Computed values

Ti2Pt2Ni2InAl in P-4m2
functional: OFR2
density of states within about 0.2 eV of the Fermi level: 0.782 states/eV per atom

BaSrCu3O5 in Amm2
functional: MACE-MPA-0 (machine-learned potential)
lowest optical phonon at the zone centre (negative if imaginary): -65.30 cm⁻¹

cinnabar CdTe in P3121, +2.4% biaxial strain in the (10-10) plane
functional: DFT (r2SCAN)
remark: without LO-TO splitting
highest zone-center phonon frequency: 150 cm-1
measured: unstrained CdTe (F-43m): highest zone-centre phonon 141 cm⁻¹ (Raman scattering)

Pt6Te3Se in R3
functional: DFT (r2SCAN)
lowest optical phonon at the zone centre (negative if imaginary): 47.61 cm⁻¹